Calculations on NiRu [P4/mmm, no. 123] with PET-OMAD-S (machine-learned potential) (remark: without LO-TO splitting) yield a highest optical phonon frequency at Γ of 251 cm-1.

Calculations on wurtzite ClCu (biaxially strained by +3% in the (0001) plane, cell otherwise fixed) with GFN1-xTB (tight binding) (remark: without LO-TO splitting) yield a highest optical phonon frequency at Γ of 236 cm-1. In experiments on unstrained ClCu (F-43m), the highest zone-centre phonon is 173 cm⁻¹ (single crystal, 80 K, Raman).